Simulation summary

crystal & space group & system & experiment & theory & atomic volume [Å^3/atom] \\
\hline
PtAgCu & I4mm & - & - & DFT (r2SCAN) & 14.6 \\
molybdenum mononitride & P6_3/mmc & -2.4% biaxial strain in the (11-20) plane & unstrained MoN (P63mc): volume = 10.01 Å³/atom (diffraction) & DFT (r2SCAN) & 9.7 \\